We ran MACE-MPA-0 (machine-learned potential) on ordered Ta0.5Nb0.5P [Imm2] (+0.5% uniaxial deformation along [100]) and found that its volume is 15.5 Å³/atom. When KLiTa2O6 [R3] (under biaxial strain of -1.2% in the (0001) plane) is calculated with CHGNet 0.3.0 (machine-learned potential), the volume is 12.7 Å³/atom. When ZnSnO2 [Pm] is calculated with PET-MAD-S 1.6+D3(BJ) (machine-learned potential), the volume is 16.3 Å³/atom. We ran MACE-MPA-0 (machine-learned potential) on Hf3Zr4Ge [Pmm2] and found that its volume is 21.8 Å³/atom. We ran PBE+D3(BJ) on AlB3Sb4 [Imm2] and found that its volume is 22.8 Å³/atom. When CdZn2Se3 [Cc] is calculated with PET-MAD-S 1.6 (machine-learned potential), the volume is 24.6 Å³/atom. We ran r2SCAN+D3(BJ) on gallium monoselenide [F-43m] and found that its volume is 27.9 Å³/atom. Experimentally, GaSe (P63/mmc) has a volume of 24.13 Å³/atom (diffraction). When C3Ge3Si4 [Imm2] is calculated with DFT-PBE, the volume is 15.3 Å³/atom.